Simulation summary

Calculations on Au4SbPBi2 (I-4) with MVS yield a DOS within ~0.2 eV of EF of 0.457 states/eV per atom.
Calculations on SnSi3Ge4 (P3m1) (pressurized to 0.5 GPa) with HSE yield a lowest Γ-point phonon frequency excluding acoustic modes (imaginary reported as negative) of 49.19 cm⁻¹.
With r²SCAN, we obtain for Ti3Mo2Pt (P4/mmm) (pressurized to 2 GPa) a dilatation ΔV/V of -1.018 %.
With HSE, we obtain for Rb2K2SeS (Pmn21) a computed energy gap of 3.00 eV.
Calculations on Ni6SnAs (P4/mmm) with N12 yield a formation energy from the elements of -0.34 eV/atom.
Calculations on MgPb3S4 (P3m1) with DFT-LDA (remark: without LO-TO splitting) yield a highest phonon wavenumber at q = 0 (without LO–TO splitting) of 346 cm⁻¹.
Calculations on alpha-OsP4 (P21/c) with PET-OMAD-S (machine-learned potential) yield a compression modulus of 162 GPa.
Calculations on Ga2AlBP4 (P3m1) with r²SCAN (remark: without LO-TO splitting) yield a highest phonon wavenumber at q = 0 (without LO–TO splitting) of 694 cm⁻¹.
Calculations on TiSi3C4 (P3m1) (uniaxial strain ε = +0.8% along [0001]) with r²SCAN yield a computed Eg^dir of 1.571 eV.
With revPBE0, we obtain for NaLiSe (P4/nmm) a computed energy gap of 4.27 eV.
Calculations on ZnNb2B6 (P6/mmm) with r²SCAN yield a phonon-limited in-plane resistivity ρab at room temperature of 14.16 micro-ohm cm, an e-ph resistivity at room temperature (I ∥ c) of 38.58 micro-ohm cm, a total EPC strength λ of 0.433 and an electron MFP at room temperature of 8.463 nm.
With PET-OMAD-S (machine-learned potential), we obtain for TaRh2 (Cmmm) (+1.6% biaxial strain in the (001) plane) (remark: without LO-TO splitting) a highest phonon wavenumber at q = 0 (without LO–TO splitting) of 225 cm⁻¹.
Calculations on Hf2ZrTe3H6 (Cm) with HSE yield a computed energy gap of 0.67 eV.
With r²SCAN, we obtain for cubic spinel Zn2SiO4 a lowest Γ-point phonon frequency excluding acoustic modes (imaginary reported as negative) of 99.10 cm⁻¹.
Calculations on 1T-NbTe2 (uniaxial strain ε = +0.75% along [11-20]) with rVV10 (remark: without LO-TO splitting) yield a highest phonon wavenumber at q = 0 (without LO–TO splitting) of 243 cm⁻¹. Measurements on unstrained NbTe2 (monoclinic distorted 1T, C2/m) find a highest zone-centre phonon of 254.1 cm⁻¹ (Raman spectroscopy).
With DSH, we obtain for KSbSe2 (C2/c) a computed energy gap of 2.26 eV.
Calculations on BaPtTe (P63/mmc) with GGA-PBEsol yield a computed energy gap of 0.00 eV.
Calculations on CaCuRuSi2 (I-4m2) with GGA-PBEsol yield a cell volume per atom of 16.0 Å^3/atom.
Calculations on MgGa2S3Se (P1) with r²SCAN yield a static dielectric constant of 8.0.
With optB88-vdW, we obtain for Ti4Pt3Cu (Pmmm) a computed energy gap of 0.00 eV.
With PET-MAD-S 1.6 (machine-learned potential), we obtain for SrInAlTeSe3 (Aem2) a polycrystalline shear wave velocity of 1.871 km s⁻¹ and a θD from elastic constants of 198.0 K.
With DFT-LDA, we obtain for Fe2InGe (Fm-3m) (remark: not the ground state; doubtful) a formation energy from the elements of 0.12 eV/atom.
Calculations on RbO2Cl (Cmcm) (+1% biaxial strain in the (001) plane) with N12-SX yield a computed energy gap of 4.40 eV.
Calculations on Hf2Mn (I4/mmm) with HSE yield a computed energy gap of 0.00 eV.